DFT results

At the DD-r2SCANH with spin-orbit coupling level, In₂MgF₄ (space group I4/mmm) shows an excess of the least direct gap over the band gap by DD-r2SCANH of 0.07 eV.
At the r2SCAN level, LuMnGa (space group P4/nmm) shows a volume of 19.4 Å³ per atom.
At the PBE level, U2W3Si4 (space group P21/c) shows a density of 12.57 g/cm³, an energy above competing phases of -35 meV/atom, a cohesive energy of 6.53 eV/atom and a states at Fermi level of 1.27 per eV per atom.
At the HSEsol level, CdCsSb (space group P6̄m2) shows a volume of 39.2 Å³ per atom.
According to PBE, MnOs (space group Pnma) has a largest atomic moment of 0.80 μB, a magnetisation of 0.00 T, a size of the spin polarisation at Fermi level of 0.0 % and a lead of parallel spins over the best other order of -1 meV per magnetic atom.
According to r2SCAN+rVV10, BeFeV₂As₂ (space group P4̄m2) has a formation energy of -0.30 eV per atom.
According to r2SCAN, GdMnB4 (space group Cmmm) has a volume of 9.8 Å³ per atom. In experiments on GdMnB4 (Pbam), the volume is 9.87 Å³/atom (diffraction).
At the r2SCAN+U level, MnCr2O6 (space group P42/mnm) shows a formation energy of -1.98 eV per atom.
At the r2SCAN level, Al2CO (space group R-3m) shows a density of 2.95 g/cm³, an energy above competing phases of 207 meV/atom and a cohesive energy of 5.71 eV/atom. In experiments on Al2CO (wurtzite type, P63mc), the density is 3.09 g/cm³ (X-ray density, x-ray diffraction).
At the PBE level, RhCo₃N (space group Pm3̄m) shows a magnetic moment of 1.20 μB per atom.
At the r2SCAN+rVV10 level, Mn₂NaCsAs₂ (space group P4/nmm) shows a magnetic moment of 0.00 μB per atom.
At the r2SCAN+rVV10 level, InZn₂AgTe₄ (space group I4̄2m) shows a volume of 30.7 Å³ per atom.
At the r2SCAN+rVV10 level, FeO₃H₃ (space group R3̄) shows a largest atomic moment of 3.91 μB, a magnetisation of 0.00 T and a lead of parallel spins over the best other order of -205 meV per magnetic atom.
According to r2SCAN, CoCaBaN₂ (space group C2/m) has a volume of 19.1 Å³ per atom.
At the r2SCAN+rVV10 level, KFeI4 (space group P-1) shows a density of 3.83 g/cm³, an energy above competing phases of 13 meV/atom and a cohesive energy of 2.72 eV/atom.
According to r2SCAN+rVV10, CdLa₂Se₄ (space group I4̄2d) has a volume of 26.1 Å³ per atom.
At the r2SCAN+U level, CrSb3O6 (space group R3m) shows a magnetic moment of 0.00 μB per atom.
According to r2SCANh, AgP₂ (space group P2₁/c) has a formation energy of -0.06 eV per atom. Measurements on it find a formation enthalpy of -10.7 kcal/mol, or -0.155 eV/atom (298 K).
According to r2SCAN, InRhEu (space group Pnma) has a largest atomic moment of 6.76 μB, a magnetisation of 1.20 T, a size of the spin polarisation at Fermi level of 43 % and a lead of parallel spins over the best other order of 8 meV per magnetic atom. In experiments on it, the net moment is 2.23 μB/atom (give or take 0.1, in a field of 5.5 T, at 4 K, from the magnetisation).
At the r2SCAN level, FeYCaK₇ (space group R3̄m) shows a formation energy of 0.08 eV per atom.
According to HSE06 with spin-orbit coupling, BiBaO₂I (space group Cmcm) has an excess of the least direct gap over the band gap by HSE06 with spin-orbit coupling of 0.19 eV and a narrowing of HSE06's band gap by spin-orbit coupling of 0.22 eV.
According to r2SCAN+U, NaMgMoF6 (space group P42nm) has a formation energy of -3.21 eV per atom.
At the r2SCAN+rVV10 level, CrOF₃ (space group P4₂/mnm) (remark: the magnetic order is undecided) shows a largest atomic moment of 1.03 μB, a magnetisation of 0.20 T, a size of the spin polarisation at Fermi level of 100 % and a lead of parallel spins over the best other order of 4 meV per magnetic atom.
At the r2SCAN+U level, FeKO₂ (space group Pna2₁) shows a volume of 16.1 Å³ per atom. When FeKO2 (Pbca) is measured, the volume is 15.55 Å³/atom (diffraction).
At the r2SCAN+rVV10 level, TaTi₂O₆Br (space group Cmcm) shows a density of 5.49 g/cm³, an energy above competing phases of 17 meV/atom and a cohesive energy of 6.70 eV/atom.
At the r2SCAN+rVV10 level, defect stannite In₂CdTe₄ shows a volume of 35.1 Å³ per atom. In the lab, In2CdTe4 (I-4) shows a volume of 34.10 Å³/atom (diffraction).
At the r2SCAN level, LiMnPO4 (space group Pnma) shows a largest atomic moment of 4.20 μB, a magnetisation of 0.00 T and a lead of parallel spins over the best other order of -20.9 meV per magnetic atom. Experiment gives it an ordered moment of 4.29 μB (olivine, for Mn).
At the r2SCAN level, HgK₄As₂ (space group R3̄m) shows a calculated band gap of 1.08 eV.
According to r2SCAN+U, V₂O₃ (space group P2₁/m) has a density of 3.78 g/cm³ and an energy above competing phases of 173 meV/atom. Experimentally, V2O3 (R-3c) has a density of 4.87 g/cm³ (293 K).
According to RPBE against the same mixture, IrZr₄Si₄ (space group C2/m) (compare: mixture) has an energy in RPBE above the mixture of its competing phases of 2 meV per atom.
According to r2SCAN, PbTl₃F₅ (space group P4/nmm) has an electronic permittivity by r2SCAN of 4.17.
At the r2SCAN level, SrMnN (space group P42/mmc) shows a largest atomic moment of 3.09 μB, a magnetisation of 0.00 T, a size of the spin polarisation at Fermi level of 0.0 % and a lead of parallel spins over the best other order of -180.3 meV per magnetic atom.